DFT results

DFT-r2SCAN gives the (001) surface of Pt6NiZn2 [Fmmm] (11.7 Å film) an electron work function of 5.29 eV.
DFT-HSE06 predicts that AlTi2O [P63/mmc] has a D(E) averaged from about 0.4 eV below to about 0.4 eV above EF of 0.441 states/eV per atom.
HSE06+D3(BJ) predicts that the neutral Hf self-interstitial (Hf_i) in ordered HfS1.5Se0.5 [Pm] (24-atom supercell) has a theoretical largest Eg near the Fermi energy of 1.002 eV and a theoretical energy gap between occupied and unoccupied states of 0.000 eV.
OFR2 gives InPt3 [P63/mmc] a D(E) averaged from about 0.2 eV below to about 0.2 eV above EF of 0.853 states/eV per atom.
MS0 predicts that a Mn dopant on a W site (Mn_W) in D019 Ir3W [P63/mmc] (25% Mn-doped) has a D(E) averaged from about 0.4 eV below to about 0.4 eV above EF of 0.560 states/eV per atom, a spin polarisation in the vicinity of the Fermi level of 30.66 %, a net μ_spin per cell of 3.514 μB and a maximum spin magnetic moment on a single atom of 3.572 μB.
DFT (LDA) gives the (10-10) surface of SrTe [P63/mmc] (8.0 Å film) an electron affinity (EA) of 3.37 eV. As measured, SrTe (Fm-3m) has an electron affinity of 2.4 eV (temperature dependence of conductivity and thermionic emission).
DFT-r2SCAN gives In4GeS3(100) [Pmmn] (t_film = 13.9 Å) a D(E) averaged from about 0.2 eV below to about 0.2 eV above EF of 0.237 states/eV per atom.
vdW-DF2 gives an Au dopant on a Mo site (Au_Mo) in A15 SnMo3 (1/24 substitution) a substitutional energy of 1.63 eV.